Calculated properties

Calculations on SnGe7Si4 (P3m1) (ε_biax = +3% in the (0001) plane) with r2SCAN+rVV10 yield a calculated E_g of 0.00 eV. Calculations on RbAlSiO4 (P63) (-1.5% uniaxial strain along [11-20]) with HSE06@PBE yield a calculated E_g of 6.28 eV. With optB88-vdW, we obtain for TiS3 (P21/m) a calculated E_g of 0.30 eV. Experimentally, TiS3 (P21/m) has a band gap of 1.3 eV. With PBE, we obtain for CSi3 (P3m1) (ε_biax = +2.4% in the (0001) plane) a calculated E_g of 0.00 eV. With GW (G0W0@PBEsol), we obtain for alpha-quartz germania (P3221) a calculated E_g of 6.12 eV. In experiments on it, the band gap is 6.6 eV (hexagonal, quartz type). With B3LYP, we obtain for aluminum antimonide (AlSb) (uniaxial strain ε = -3% along [001]) a calculated E_g of 2.16 eV. Experimentally, unstrained AlSb (zincblende, F-43m) has a band gap of 1.63 eV. Calculations on potassium phosphide (K3P) (P63/mmc) ([1-100]–[0001] shear strain: +5.4%) with PBE0 yield a calculated E_g of 1.53 eV. With PBE, we obtain for thortveitite (Sc2Si2O7) (C2/m) (+1% biaxial strain in the (001) plane) a calculated E_g of 4.26 eV. With GLLB-SC, we obtain for Ga3AsP2O12 (C2) (ε_biax = +0.8% in the (100) plane) a calculated E_g of 6.99 eV. With PBE, we obtain for Pd2Ni2SiGe3 (Pm) (ε_biax = +3% in the (001) plane) a calculated E_g of 0.00 eV. Calculations on shandite-type Ni3Sn2S2 (R-3m) (ε_biax = +1% in the (11-20) plane) with vdW-DF2 yield a calculated E_g of 0.00 eV. As measured, unstrained Ni3Sn2S2 (R-3m) has a band gap of 0 eV (metallic, no gap). With SCAN, we obtain for Cr2In (I4/mmm) ([100]–[001] shear strain: +1.8%) a calculated E_g of 0.00 eV. Calculations on Li3N (P6/mmm) (-0.5% uniaxial strain along [0001]) with GW (G0W0@PBEsol) yield a calculated E_g of 1.88 eV. In experiments on unstrained Li3N (P6/mmm), the band gap is 2.2 eV (300 K). Calculations on magnesia (MgO) with B3LYP yield a calculated E_g of 6.66 eV. When MgO (Fm-3m) is measured, the band gap is 7.8 eV (magnesia). Calculations on Na6LiAgS4 (C2/m) (ε_biax = -1% in the (010) plane) with HSE06@PBE yield a calculated E_g of 3.46 eV. With PBE, we obtain for Hf2SnSiO8 (Cmmm) a calculated E_g of 1.80 eV.